Simulation summary

Calculations on trigonal TiV2SiC4 (P3m1) (+2.25% uniaxial strain along [0001]) with PBEsol yield a density of states within about 0.2 eV of the Fermi energy of 0.543 states/eV per atom, a strain energy per atom of 4.179 meV/atom and an axial stress under uniaxial loading (tensile positive) of 5.316 GPa.
With DD-r2SCANH, we obtain for monoclinic SnZnKRb (P2_1/m) a calculated smallest valence-to-conduction band gap at the same k-point of 1.155 eV.
Calculations on rhombohedral Si3C (R3m) (at 2.5 GPa) with vdW-DF2 yield a volume of 15.5 Å³ per atom.
Calculations on orthorhombic GeSi7 (Amm2) with r2SCAN yield a softest optical mode frequency at q = 0 (negative if unstable) of 96.77 cm-1, a direction-averaged lattice contribution to the thermal conductivity at 300 K of 72.58 W/(m·K) and a directionally averaged lattice thermal conductivity at 300 K without isotope scattering of 80.35 W/(m·K).
Calculations on rhombohedral Mg2Ti3 (R-3m) with PET-OMat-S (machine-learned potential) yield a formation enthalpy of 0.23 eV atom⁻¹.
Experiment gives TaNi3 (Pmmn) a volume of 12.34 Å³/atom (diffraction). With PET-OMAD-S (machine-learned potential), we obtain for TaNi3 (Fmmm) a volume of 11.9 Å³ per atom.
Calculations on orthorhombic CuRhRuTa (Pmmm) with AM05 yield a density of states within about 0.2 eV of the Fermi energy of 0.919 states/eV per atom and a mean Fermi velocity ⟨vF⟩ of 2.748 10⁵ m/s.
With HISS, we obtain for triclinic AuNb2 (P-1) a volume of 17.7 Å³ per atom.
Calculations on orthorhombic Cu4K4SeS3 (Imm2) (+1.2% biaxial strain in the (010) plane) with HSE06 yield a volume of 23.1 Å³ per atom.
With PBEsol, we obtain for tetragonal Ga2AgSbSe2 (I-4m2) an elastic stiffness constant C33 of 76.43 GPa, an elastic stiffness constant C44 of 26.37 GPa, a Poisson's ratio (Hill) of 0.333, a speed of sound (longitudinal, polycrystalline) of 3.861 km/s, a polycrystalline transverse sound velocity of 1.933 km/s and a Debye characteristic temperature from elastic data of 218.1 K.
With LAK, we obtain for trigonal In2NP (P3m1) a calculated energy gap of 0.00 eV.
Calculations on InAl4Sb5 (I-4m2) (-2.4% biaxial strain in the (001) plane, other dimensions held) with r2SCAN yield a strain energy per atom of 14.00 meV/atom and an avg. in-plane stress (+ = tension) of -3.227 GPa.
With optB88-vdW, we obtain for Ca2P2O7 (C2/m) a calculated smallest valence-to-conduction band gap at the same k-point of 5.402 eV.
Calculations on monoclinic AlIn3P3As (Cm) with r2SCAN yield a softest optical mode frequency at q = 0 (negative if unstable) of 52.40 cm-1.
With r2SCAN, we obtain for cubic CuRh2Ge (Fm-3m) a bulk modulus K of 227 GPa.
When ZrO (Fm-3m) is measured, the volume is 12.33 Å³/atom (diffraction). With PBEsol, we obtain for cubic ZrO a volume of 11.7 Å³ per atom.
With rVV10, we obtain for GeSe2O8 (C2/m) a volume of 14.1 Å³ per atom.
With rVV10, we obtain for triclinic Sn3STe3Se2 (P1) a density of states within about 0.2 eV of the Fermi energy of 0.514 states/eV per atom, a Hill shear modulus of 8.06 GPa, a VRH Young's modulus of 22.68 GPa and a Poisson's ratio (Hill) of 0.407.
Calculations on tetragonal RhZr2Hf (P4/mmm) with PBEsol yield a formation enthalpy of -0.41 eV atom⁻¹.
Calculations on tetragonal Rh3RuMo2Si2 (I4mm) with LDA yield a density of states within about 0.2 eV of the Fermi energy of 0.482 states/eV per atom.
Calculations on tetragonal AuRb2H5 (I4mm) (on the lattice of Cs2AuH5) with PBEsol yield a calculated energy gap of 1.75 eV.
With r2SCAN, we obtain for orthorhombic Ga5P3Se3 (Pmm2) a volume of 22.4 Å³ per atom.
With WC, we obtain for tetragonal InRuZr2 (P4/mmm) (at 4 GPa) a volume of 18.9 Å³ per atom.
With TM, we obtain for cubic Ru2HfZr (Fm-3m) a calculated energy gap of 0.00 eV.